{"formula": "Br₂Cl₃IK₂S", "sg": "#42", "xc": "MACE-MPA-0+D3(BJ) (machine-learned potential)", "lowest zone-center optical phonon frequency (negative if imaginary) [cm^-1]": -39.12}
{"formula": "Mo", "sg": "Im-3m", "xc": "GGA-PBEsol", "VRH Poisson's ratio": 0.304, "longitudinal sound velocity v_l (polycrystalline) [km/s]": 6.579, "transverse acoustic velocity v_T in polycrystalline form [km/s]": 3.490, "elastic-constant Debye temperature T_D [K]": 467.1, "expt.": "Poisson's ratio = 0.32 (bcc, 298 K), longitudinal speed of sound = 6250 m/s, or 6.25 km/s (bcc), transverse speed of sound = 3.48 km/s, Debye temperature = 380 K (approximate value)"}
{"formula": "CsN₂P", "sg": "#227", "xc": "TASK", "theoretical electronic band gap [eV]": 4.06}
{"formula": "Cd₅S₂Te₃", "sg": "#160", "xc": "r²SCAN", "cell volume per atom [Å³ per atom]": 31.1}
{"formula": "As₄B₂Ga₃Sb", "sg": "#8", "xc": "PET-MAD-S 1.6 (machine-learned potential)", "isotropic shear modulus μ (Hill approximation) [GPa]": 57.13, "Young's modulus (Voigt–Reuss–Hill average) [GPa]": 138.6, "VRH Poisson's ratio": 0.213, "empirical Vickers hardness estimate [GPa]": 8.627, "longitudinal sound velocity v_l (polycrystalline) [km/s]": 5.338, "transverse acoustic velocity v_T in polycrystalline form [km/s]": 3.224}
{"formula": "F₅Fr₂NbO", "sg": "#107", "case": "-4.5% [100] uniaxial strain, lateral dimensions fixed", "xc": "r2SCAN+rVV10", "ΔE vs. the undeformed cell [meV atom⁻¹]": 4.054, "uniaxial stress (tension positive) [GPa]": -1.458}
{"formula": "Ag₂BaCaSn₂", "sg": "#44", "xc": "MACE-MPA-0 (machine-learned potential)", "cell volume per atom [Å³ per atom]": 28.2}
{"formula": "Cd₃PbSeTe₃", "sg": "#160", "xc": "PET-OMAD-S (machine-learned potential)", "remark": "without LO-TO splitting", "highest optical phonon frequency at Γ [cm^-1]": 156}
{"formula": "In₂PSb", "sg": "#8", "xc": "HSE", "remark": "doubtful: it includes the strain energy of another functional's geometry", "excess enthalpy over a mechanical mixture of P63mc InSb and P63mc InP [meV atom⁻¹]": 56.18}
{"formula": "K₂Rb₂SSe", "sg": "#31", "xc": "PBEsol+D3(BJ)", "remark": "doubtful: it includes the strain energy of another functional's geometry", "excess enthalpy over a mechanical mixture of Pnma RbKS and Pnma RbKSe [meV atom⁻¹]": 3.035}
{"formula": "HgCd3S2Se2", "sg": "R3m", "xc": "HSE", "cell volume per atom [Å³ per atom]": 27.3}
{"formula": "L12 Ni₃Sn", "sg": "#221", "case": "under uniaxial strain of +1.6% in the [001] direction", "xc": "GGA-PBEsol", "cell volume per atom [Å³ per atom]": 12.5, "expt.": "unstrained Ni3Sn (Pm-3m): volume = 13.03 Å³/atom (diffraction)"}
{"formula": "CaO₂Se₂W", "sg": "#80", "xc": "GGA-PBEsol", "ρ_calc [g/cm^3]": 5.868, "average distance from each atom to its closest neighbor [angstrom]": 2.129, "lattice parameter a [angstrom]": 6.138, "c-axis lattice parameter [angstrom]": 12.44, "average distance from O to the nearest atom [angstrom]": 1.787, "average distance from Se to the nearest atom [angstrom]": 2.560}
{"formula": "BrO₆PdRb", "sg": "#149", "xc": "evGW0@PBEsol", "theoretical electronic band gap [eV]": 3.41}
{"formula": "CuGeSr", "sg": "#109", "xc": "r²SCAN", "average DOS within approximately ±0.2 eV of the Fermi level [states/eV per atom]": 0.448}
{"formula": "As₂Nb₅P₄Ta", "sg": "#44", "xc": "r²SCAN", "first-shell Nb bond distance (max.) [angstrom]": 2.620}
{"formula": "GaI₄LiNa₂", "sg": "#139", "xc": "r²SCAN", "cell volume per atom [Å³ per atom]": 32.9}
{"formula": "Nb3VGa2C2", "sg": "P3m1", "xc": "GGA-PBEsol", "elastic modulus C33 [GPa]": 298.9, "elastic modulus C44 [GPa]": 143.3, "VRH Poisson's ratio": 0.243, "longitudinal sound velocity v_l (polycrystalline) [km/s]": 6.803, "transverse acoustic velocity v_T in polycrystalline form [km/s]": 3.962, "elastic-constant Debye temperature T_D [K]": 548.8}
{"formula": "Hf₂S₄Se₂Ti", "sg": "#8", "xc": "DD-r2SCANH+SOC", "theoretical electronic band gap [eV]": 1.02}
{"formula": "BeMg₃S₂SeTe", "sg": "#8", "case": "under uniaxial strain of +0.8% in the [010] direction", "xc": "r²SCAN", "ΔE vs. the undeformed cell [meV atom⁻¹]": 0.290, "uniaxial stress (tension positive) [GPa]": 0.485}
{"formula": "purple gold (Al₂Au)", "case": "under biaxial strain of +2.4% in the (001) plane, other dimensions fixed", "xc": "SevenNet-l3i5 (machine-learned potential)", "ΔE vs. the undeformed cell [meV atom⁻¹]": 13.46, "average of the two in-plane principal stresses (tension taken as positive) [GPa]": 4.560}
{"formula": "GaLaPdSi", "sg": "#160", "xc": "HSE", "remark": "doubtful: it includes the strain energy of another functional's geometry", "E_form [eV per atom]": -0.93}
{"formula": "Ge₄HfLu", "sg": "#6", "xc": "BEEF-vdW", "cell volume per atom [Å³ per atom]": 19.2}
{"formula": "Mo₄Ru₃W", "sg": "#123", "xc": "AM05", "average DOS within approximately ±0.2 eV of the Fermi level [states/eV per atom]": 1.250}